First-principles data

| Formula | Space group | Case | experiment | Theory | Remark | Volume [Å³ per atom] |
|---|---|---|---|---|---|---|
| elemental sulfur | C2/c, #15 | P = 3 GPa | S (C2/c) at ambient pressure: volume = 25.31 Å³/atom (163 K, diffraction) | LDA | - | 19.3 |
| PdRuP | F-43m, #216 | - | - | MS1 | - | 14.1 |
| Al$_4$Au$_3$AgO$_8$ | R-3m, #166 | - | - | r²SCAN | - | 11.1 |
| Cu$_3$Pt$_2$Co$_2$ | C2/m, #12 | - | - | MACE-MPA-0 (machine-learned potential) | - | 13.0 |
| Sn$_5$C$_3$Si$_2$ | Imm2, #44 | - | - | PET-MAD-S 1.6 (machine-learned potential) | - | 20.5 |
| Ti3Sn | Pm-3m | - | - | r2SCAN+SOC | - | 17.9 |
| SnGaInPt$_3$La$_3$ | Pm, #6 | - | - | PBEsol | - | 22.4 |
| C8H8BrNO2 | P21 | - | volume = 10.97 Å³/atom (296 K, diffraction) | rVV10 | - | 10.2 |
| InGeTe$_3$ | R-3, #148 | - | - | r2SCAN+D3(BJ) | - | 31.8 |
| Pb$_2$HgCa$_4$ | R-3m, #166 | - | - | SevenNet-l3i5 (machine-learned potential) | - | 32.9 |
| dilithium peroxide | Fm-3m, #225 | - | LiO (P63/mmc): volume = 8.47 Å³/atom (diffraction) | SevenNet-l3i5 (machine-learned potential) | - | 8.4 |
| Ba6Ni5O15 | R32 | at 6 GPa | - | r²SCAN | - | 13.3 |
| SbNO$_2$F$_6$ | Cmmm, #65 | - | - | SevenNet-l3i5+D3(BJ) (machine-learned potential) | doubtful: it relaxed to a cell whose proportions differ from the given one's by over 8% | 14.7 |
| AlPt$_2$Mg | P4/mmm, #123 | - | - | MS0 | - | 14.7 |
| InSbS4 | P-1 | - | - | SevenNet-l3i5 (machine-learned potential) | - | 24.9 |
| Sr$_2$Pd$_4$As$_3$Bi | P-4m2, #115 | - | - | PBEsol | - | 20.7 |
| B2 InPd | - | - | - | optB86b-vdW | - | 17.6 |
| Pb$_2$Rb$_3$CsSb$_4$ | Amm2, #38 | - | - | PBEsol | - | 41.7 |
| InPbCsCl$_6$ | P312, #149 | (0001)-plane biaxial strain: +1.5% | - | MACE-MPA-0 (machine-learned potential) | - | 40.2 |
| IrO2 | Pa-3 | - | IrO2 (P42/mnm): volume = 10.68 Å³/atom (diffraction) | MS-PBEl | - | 9.8 |
| PdCo$_4$Fe$_3$ | Pm, #6 | (001)-plane biaxial strain: -0.75% | - | PBEsol | - | 11.4 |
| BaCaAl4O8 | Pm | - | - | HSE06 | - | 11.3 |
| Al$_3$InPAs$_3$ | Pmm2, #25 | - | - | GFN1-xTB (tight binding) | - | 22.8 |
| AlRh$_2$W | P4/mmm, #123 | (100)-plane biaxial strain: +1% | - | PBEsol | - | 14.0 |
| C$_7$H$_7$NO$_3$S | P-1, #2 | P = 6 GPa | C7H7NO3S (P-1) at ambient pressure: volume = 10.10 Å³/atom (120 K, diffraction) | PET-MAD-S 1.6+D3(BJ) (machine-learned potential) | - | 7.9 |
| Ru$_3$PtZr$_2$Si$_4$ | P-4m2, #115 | - | - | r²SCAN | - | 15.7 |
| VTa$_2$HfC$_3$ | R3m, #160 | (0001)-plane biaxial strain: -2% | - | PBEsol | - | 11.7 |
| Hf$_5$C$_3$P$_2$ | R-3m, #166 | - | - | PET-OMAD-S (machine-learned potential) | - | 14.3 |
| ZnPt$_2$Si$_2$ | C2/m, #12 | - | - | LDA | - | 15.7 |
| hexagonal uranous-uranic oxide | - | - | U3O8 (C222): volume = 15.08 Å³/atom (diffraction) | rVV10+U | doubtful | 16.1 |
| Ti4CoCu | P4/mmm | +0.5% biaxial strain in the (110) plane | - | PBEsol | - | 14.4 |
| K2TaAlO6 | I4/mmm | - | - | PBEsol+SOC | - | 11.9 |